[WC] Ca₂Fe₂Ge₂N (C2/m), (010) surface plane, 3.9 Å film: calculated band gap = 0.00 eV
[LDA] Ta₄AlB₁₀ (P6/mmm): density of states within about 0.4 eV of the Fermi level = 0.258 states/eV per atom
[WC] SrTiSb₂ (R-3m), (11-20) surface plane, 6.2 Å film: density of states within about 0.2 eV of the Fermi level = 0.985 states/eV per atom
[v2-sregTM] PtAgBi₂ (P-3m1), (10-10) surface plane, 11.5 Å film: work function = 4.11 eV
[PBEsol] AgSeO₃, neutral vacancy on the oxygen sublattice (3-fold site) in a sheet, 20-atom cell: density of states within about 0.4 eV of the Fermi level = 0.358 states/eV per atom
[HSE06] cesium tetrabromogallate (Pnma), neutral vacancy on the cesium sublattice, 24-atom cell: calculated widest gap near the Fermi level = 3.950 eV, calculated gap between filled and empty levels = 0.000 eV
[r2SCAN] La₂Pt₅Zn₅ (Pmmm), neutral vacancy on the platinum sublattice (next to 4 Pt and 4 Zn), 24-atom cell: density of states within about 0.4 eV of the Fermi level = 0.428 states/eV per atom
[r2SCAN] Y₂₅Sb₅Se₁₈Cl₂ (P1), far pair: shortest distance between the two Cl atoms = 7.102 Å
[PBEsol] NbWSi₂C₄ (P3m1), (11-20) surface plane, 4.7 Å film: work function = 4.43 eV
[HSE03] GaVO4 (Cmcm), (110) surface, 9.2 Å film: calculated smallest direct gap = 1.558 eV
[PBEsol] wurtzite BP (P63mc): volume = 11.5 Å³ per atom [expt.: BP (F-43m): volume 11.77 Å³/atom (diffraction)]
[r2SCAN] NbAu₂ (Cmmm): density of states within about 0.4 eV of the Fermi level = 0.336 states/eV per atom, shear modulus (Hill average) = 71.04 GPa, Young's modulus (Hill average) = 190.2 GPa, Poisson's ratio (Hill average) = 0.339, longitudinal speed of sound in a polycrystal = 4.312 km/s, transverse speed of sound in a polycrystal = 2.130 km/s